Crystal; Symmetry; System; Method; Result; expt.
TaYN₂O; Pmc2₁; -; MN12-SX; theoretical Eg 2.56 eV; TaYN2O (alloy, Pnma): band gap 2.1 eV (diffuse reflectance)
Ti; P6/mmm; -; DFT (PBEsol); "electronic DOS in a window of about ±0.2 eV centered on the Fermi energy 0.999 states/eV per atom; mean Fermi speed 2.284 10⁵ m/s"; -
MgCd₂S₂Te; Imm2; -; HSE06 hybrid DFT; electron band mass 0.18 m_0; -
LiNa₂PO₄; I-42m; -; MACE-MPA-0 (machine-learned potential); lowest optical phonon frequency at Γ (imaginary shown as negative) 126.9 cm⁻¹; -
CaAuZn2Pb; I4mm; -; r2SCAN+SOC; volume 22.0 A^3/atom; -
Fr2KH3; I4/mmm; -; TASK; electron band mass 0.53 m_0; -
2H-CrS₂; P6₃/mmc; sheared by +5.4% between the [11-20] and [0001] axes; HSE06+D3; "avg. NN distance rNN 2.247 angstrom; shortest bond length from S to its first coordination sphere 2.247 angstrom; largest S–ligand distance in the first coordination shell 2.248 angstrom"; -
VNbSe₅; Pnma; -; DFT (PBEsol); lowest optical phonon frequency at Γ (imaginary shown as negative) -65.98 cm⁻¹; -